According to DFT (PBEsol), Mn₂Fe₃Co₂Ni₃ in P4/mmm has a lattice constant a of 2.438 Å, a lattice constant c of 17.55 Å, a density of 9.094 g/cm³ and a mean distance to the nearest neighbour of 2.414 Å.

According to DFT (r2SCAN), In3GaSbAs3 in R3m (at 4 GPa) has a lattice constant a of 4.239 Å, a lattice constant c of 41.48 Å, a density of 5.870 g/cm³, a mean distance to the nearest neighbour of 2.548 Å and a mean distance from the Sb site to its 4 nearest neighbours of 2.641 Å.

According to DFT (r2SCAN), HfNi₄S₄ in I4̄2m has a lattice constant a of 5.329 Å, a lattice constant c of 10.41 Å, a density of 6.081 g/cm³, a mean distance to the nearest neighbour of 2.221 Å, a shortest distance from Hf to its first shell of neighbours of 2.392 Å and a longest distance from Hf to its first shell of neighbours of 2.664 Å.

As measured, Nb2CS2 (R-3m) has a = 3.274, c = 25.465 Å (diffraction). According to r2SCAN+D3(BJ), 3R-Nb₂CS₂ has a lattice constant a of 3.277 Å, a lattice constant c of 25.45 Å, a density of 5.514 g/cm³ and a mean distance to the nearest neighbour of 2.335 Å.

In the lab, La3NbO7 (Cmcm) shows a = 11.176, b = 7.639, c = 7.761 Å (polycrystal, X-ray diffraction, on the paper's own axes). At the DFT (r2SCAN) level, La₃NbO₇ in Cmcm shows a lattice constant a of 11.20 Å, a lattice constant b of 7.561 Å, a lattice constant c of 7.784 Å, a density of 6.267 g/cm³ and a mean distance to the nearest neighbour of 2.160 Å.

According to DFT (PBEsol), RuCoCuAl in P4mm has a lattice constant a of 2.914 Å, a lattice constant c of 5.678 Å, a density of 8.629 g/cm³, a mean distance to the nearest neighbour of 2.475 Å, a shortest distance from Cu to its first shell of neighbours of 2.445 Å and a longest distance from Cu to its first shell of neighbours of 3.004 Å.

At the DFT (r2SCAN) level, Au2InBi2 in P63/mmc (at 6 GPa) shows a lattice constant a of 4.632 Å, a lattice constant c of 13.22 Å, a density of 12.52 g/cm³, a mean distance to the nearest neighbour of 2.808 Å, a shortest distance from In to its first shell of neighbours of 2.994 Å and a longest distance from In to its first shell of neighbours of 2.994 Å.

According to r2SCAN+rVV10, ScSb₃Se₆ in R3̄m ((0001) in-plane biaxial strain of -0.5%) has a lattice constant a of 3.968 Å, a lattice constant c of 116.4 Å, a density of 5.551 g/cm³, a mean distance to the nearest neighbour of 2.773 Å, a shortest distance from Sc to its first shell of neighbours of 2.626 Å and a longest distance from Sc to its first shell of neighbours of 2.865 Å.